Calculated properties

tetragonal BaTiO3 [P4mm] / LDA / calculated band-gap energy 1.81 eV; vs observed: band gap 3.3 eV (n-type)
Rb12IClBr10 [C2/m], pressure: 1.5 GPa / r2SCAN / calculated band-gap energy 4.76 eV
YMn2O4 [C2/c] / PBE (remark: not the ground state) / calculated band-gap energy 0.69 eV
GeSiC2 [P-4m2] / PBEsol / calculated band-gap energy 1.38 eV
ordered W0.5Mo0.5S2 [P-6m2], +1% [1-100] uniaxial strain / GW (G0W0@PBE) / calculated band-gap energy 1.28 eV; vs observed: unstrained W0.5Mo0.5S2 (alloy, P63/mmc): band gap 1.4 eV (photoluminescence at ambient conditions)
ordered In0.5Al0.5BN2 [P3m1] / PBE0@PBE / calculated band-gap energy 2.53 eV
InAl2PAs2 [Cm] / PW91 / calculated band-gap energy 1.31 eV
Ni2NBr [P-4m2] / revTPSS / calculated band-gap energy 0.00 eV
ScNbO4 [P-4m2] / GW (G0W0@LDA) / calculated band-gap energy 3.10 eV; vs observed: ScNbO4 (P2/c): optical gap 4.8 eV (from a fit with excitons, not a Tauc plot, at room temperature, by diffuse reflectance, on a powder)
InGaP2 [P3m1], -2.25% biaxial strain in the (10-10) plane / HSE06@PBE / calculated band-gap energy 1.31 eV; vs observed: unstrained Ga0.5In0.5P (alloy, F-43m): band gap 1.9 eV (298 K, direct, disordered, lattice-matched to GaAs, spectroscopic ellipsometry)
ordered Cs0.6K0.4Cl [P4/mmm], keeping the Cs3Rb2Cl5 lattice / HSE06@PBE / calculated band-gap energy 5.97 eV
NaCl-type RbH, +1.5% biaxial strain parallel to (001), zero out-of-plane strain / GW (G0W0@PBE) / calculated band-gap energy 5.13 eV; vs observed: unstrained RbH (Fm-3m): optical gap 4.91 eV (at an unstated temperature, by optical transmission)
Zn3As2O8 [C2/c] / vdW-DF2 / calculated band-gap energy 2.25 eV
Al3NAs2 [I-4m2] / r2SCAN / calculated band-gap energy 0.66 eV
BiSbSTe2, 2D sheet / PBE0@PBE / calculated band-gap energy 2.25 eV
wurtzite InP / WC / calculated band-gap energy 0.37 eV; vs observed: InP (P63mc): band gap 1.42 eV (nanostructure, 300 K, photoluminescence)
PbSnSe3, 2D sheet, uniaxial strain of +1.2% in the sheet plane, transverse to the shortest primitive vector / r²SCAN+rVV10 / calculated band-gap energy 0.00 eV
KBiHf2O6 [Amm2] / GW (G0W0@PBEsol) / calculated band-gap energy 4.96 eV
LaBi2RuO6 [R3] / PBEsol / calculated band-gap energy 0.00 eV
rock-salt AgCl, -1.5% [001] uniaxial strain / GW (G0W0@PBE) / calculated band-gap energy 2.11 eV; vs observed: unstrained AgCl (rock-salt, Fm-3m): band gap 3.3 eV (indirect)
ordered Sn0.5Ge0.5O2 [I-4m2] / GW (G0W0@PBE) / calculated band-gap energy 2.67 eV
VMnAlC [P-6m2] / PBEsol / calculated band-gap energy 0.00 eV
Sb4Se3S3 [Pmn21], -2.4% biaxial strain in the (010) plane, other dimensions held / PBE0@PBE (remark: doubtful: the k-points may have missed a band edge, or a crossing of bands) / calculated band-gap energy 1.77 eV; vs observed: Sb4Se3S3 (alloy, Pnma): band gap 1.33 eV (nanostructure, optical absorption)
hexagonal YGaO3 [P63cm] / r2SCAN / calculated band-gap energy 3.67 eV